Computed values

r2SCAN+rVV10 predicts that a (101) slab of kesterite-type Cu2MgSnS4 (remark: may be polar) has a surface energy γ of 0.73 J/m2. phonons alone in PBEsol, at 300 K predicts that Pd5BiSe2 (I4/mmm) has an electron mean free path at 300 K of 3.7 nm. an independent-particle absorption spectrum (r2SCAN, shifted to HSE06's gap) predicts that TiO(SO4) (Pnma) (gap: HSE06, wavelength: 589, thickness: 500) has a calculated offset of the absorption edge above Eg of 0.01 eV, a refractive index n (λ = 589 nm) of 1.91 and a Δn(589 nm) of 0.145. rev-vdW-DF2 gives HfSeI (Pmmn) a mass density of 7.64 g/cm³, an energy above the lowest-energy combination of other phases of 11 meV per atom and a density of states at the Fermi energy of 0.34 per eV per atom. r2SCAN meta-GGA predicts that Li3YMg4 (P4/mmm) has a mass density of 1.94 g/cm³, an energy above the lowest-energy combination of other phases of 12 meV per atom, a crystal binding energy relative to isolated atoms of 2.02 eV atom⁻¹ and a density of states at the Fermi energy of 0.49 per eV per atom. DD-r2SCANH with spin-orbit coupling gives defect chalcopyrite HgAl2S4 a calculated energy gap of 3.67 eV. GGA-PBEsol predicts that a (100) slab of Sr5Hg2 (C2/c) has an E_vac − EF of 2.48 eV. HSE06 hybrid DFT predicts that Sr3UN4 (Fmm2) has a calculated Eg^dir of 2.46 eV. r2SCAN+rVV10 predicts that a (20-21) slab of Rb2Tl4O7 (P-31m) (remark: perhaps lowered by a distortion) has a surface energy γ of 0.77 J/m2. the Bethe-Salpeter equation for an X-ray absorption spectrum (on r2SCAN's bands) gives Sr4PtO6 (R-3c) a BSE absorption cross-section at the first O K-edge peak of 2.10 Mb. r2SCAN+rVV10 gives Li2Ti4O9 (P-3c1) a lattice contribution to the thermal conductivity at 300 K, maximized over direction (Boltzmann equation, r2SCAN functional) of 4.80 W/m-K. r2SCAN+rVV10 gives C15 Laves phase BaRh2 an atomic volume of 19.9 Å³/atom. r2SCAN meta-GGA gives Mn3FeS6 (P1) a net magnetization of 0.10 Bohr magnetons per atom. HSE06 hybrid DFT predicts that Na3Ag3W2O6F6 (R-3) has a calculated energy gap of 4.02 eV. r2SCAN meta-GGA gives YRh3C (Pm-3m) a ρph(300 K) along the best-conducting direction (r2SCAN) of 25.03 μΩ·cm. HSE06 hybrid DFT gives HoScO3 (Pnma) (remark: 4f levels left out) a calculated energy gap of 6.43 eV. When HoScO3 (Pnma) is measured, the optical gap is 5.95 eV (extrapolated as a direct gap, at an unstated temperature, by spectroscopic ellipsometry, on a film).